Simulation summary

MACE-MPA-0 (machine-learned potential) run on Fe3CoPd2 (P4/mmm), on the lattice of Fe3CoNi2 (remark: without LO-TO splitting) finished: top optical phonon = 280 cm-1
SevenNet-0+D3(BJ) (machine-learned potential) run on CsAg2F3 (Immm) (remark: without LO-TO splitting) finished: top optical phonon = 278 cm-1
DFT-HSE06 run on tetragonal Ca1 Cu2 Se4 Si1 (No. 121), keeping the CaCu2SiS4 lattice (remark: without LO-TO splitting) finished: top optical phonon = 492 cm-1
DFT-r2SCAN run on rhombohedral ordered SrTe0.25Se0.75 (No. 166), keeping the Ba4TeSe3 lattice (remark: without LO-TO splitting) finished: top optical phonon = 156 cm-1
PET-MAD-S 1.6 (machine-learned potential) run on orthorhombic N6 Sr1 (No. 70), 7.5 GPa (remark: without LO-TO splitting) finished: top optical phonon = 2225 cm-1
DFT-HSE06 run on tetragonal La1 Pt1 Si1 Sn2 (No. 107) (remark: without LO-TO splitting) finished: top optical phonon = 380 cm-1
PBEsol+SOC run on CaCuTeF (P4/nmm), -1.5% biaxial strain in the (001) plane (remark: without LO-TO splitting) finished: top optical phonon = 299 cm-1
DFT-r2SCAN run on cubic ZnTe (zinc telluride) (No. 216), +1.5% shear, axes [001] and [110] (remark: without LO-TO splitting) finished: top optical phonon = 178 cm-1; vs experiment: unstrained ZnTe (zinc blende, F-43m): highest zone-centre phonon 177 cm⁻¹ (single crystal, 300 K, off-resonance Raman)
DFT-PBEsol run on ZrGeO4 (I41/a), +1.6% biaxial strain in the (100) plane, other dimensions held (remark: without LO-TO splitting) finished: top optical phonon = 738 cm-1; vs experiment: unstrained ZrGeO4 (I41/a): highest zone-centre phonon 802 cm⁻¹ (powder, Raman spectroscopy)
MACE-MPA-0 (machine-learned potential) run on cubic Cd4 Mo1 (No. 229) (remark: without LO-TO splitting) finished: top optical phonon = 223 cm-1
MACE-MPA-0 (machine-learned potential) run on La3YSc4S12 (Pm) (remark: without LO-TO splitting) finished: top optical phonon = 346 cm-1
DFT-HSE06 run on tetragonal Cd4 Co1 (No. 87) (remark: without LO-TO splitting) finished: top optical phonon = 195 cm-1
SevenNet-0 (machine-learned potential) run on orthorhombic Cd1 Cu2 Ru2 Zn3 (No. 69), (001)-plane biaxial strain: -1% (remark: doubtful: it relaxed to a cell whose proportions differ from the given one's by over 8%; without LO-TO splitting) finished: top optical phonon = 239 cm-1
DFT-PBEsol run on tetragonal Mg2 Pb1 Se4 Zn1 (No. 121) (remark: without LO-TO splitting) finished: top optical phonon = 267 cm-1
DFT-r2SCAN run on tetragonal Nb1 S4 Y1 (No. 88) (remark: without LO-TO splitting) finished: top optical phonon = 419 cm-1
PET-OMAD-S (machine-learned potential) run on tetragonal Ge1 Se1 Sn4 Te4 (No. 107) (remark: without LO-TO splitting) finished: top optical phonon = 129 cm-1
DFT-r2SCAN run on Ta3Pd (Pm-3n) (remark: without LO-TO splitting) finished: top optical phonon = 255 cm-1
HSE06+D3(BJ) run on 3R-tantalum disulfide, (0001)-plane biaxial strain: +2% (remark: without LO-TO splitting) finished: top optical phonon = 418 cm-1; vs experiment: unstrained TaS2 (2H, P63/mmc): highest zone-centre phonon 400 cm⁻¹ (Raman spectroscopy)
DFT-PBEsol run on BaCaSe2 (P63/mmc) (remark: without LO-TO splitting) finished: top optical phonon = 241 cm-1
DFT-r2SCAN run on monoclinic ScTaO4 (scandium tantalate) (No. 15), -3.6% biaxial (001) strain at constant perpendicular cell length (remark: without LO-TO splitting) finished: top optical phonon = 875 cm-1
DFT-HSE06 run on orthorhombic In1 K1 Se1 (No. 63) (remark: without LO-TO splitting) finished: top optical phonon = 161 cm-1
rigid-ion Morse (force field) run on CaZnO2 (Cmcm) (remark: without LO-TO splitting) finished: top optical phonon = 763 cm-1
DFT-PBEsol run on tetragonal Ag3 Cu1 Zn4 (No. 123) (remark: without LO-TO splitting) finished: top optical phonon = 192 cm-1
PET-OMat-S (machine-learned potential) run on Ru3Mo3N4 (P4mm) (remark: without LO-TO splitting) finished: top optical phonon = 540 cm-1
DFT-r2SCAN run on rhombohedral BaGeO3 (barium germanate) (No. 148), (11-20)-plane biaxial strain: -0.5% (remark: without LO-TO splitting) finished: top optical phonon = 697 cm-1
SevenNet-0 (machine-learned potential) run on rhombohedral Si1 Ti5 (No. 155) (remark: without LO-TO splitting) finished: top optical phonon = 333 cm-1
DFT-r2SCAN run on orthorhombic Al3 Ru2 Zn1 (No. 65) (remark: without LO-TO splitting) finished: top optical phonon = 369 cm-1
DFT-r2SCAN run on VIrGe (F-43m) (remark: without LO-TO splitting) finished: top optical phonon = 235 cm-1
DFT-PBEsol run on cubic Ga1 Ni1 Ta1 (No. 216), (001)-plane biaxial strain: -2% (remark: without LO-TO splitting) finished: top optical phonon = 288 cm-1
SevenNet-0 (machine-learned potential) run on Sr2MnO3 (Immm) (remark: without LO-TO splitting) finished: top optical phonon = 436 cm-1
DFT-PBEsol run on trigonal Bi2 Hf3 P2 Ta1 (No. 156) (remark: without LO-TO splitting) finished: top optical phonon = 406 cm-1
rVV10 run on rhombohedral C5 P4 (No. 161), 1 GPa (remark: without LO-TO splitting) finished: top optical phonon = 1494 cm-1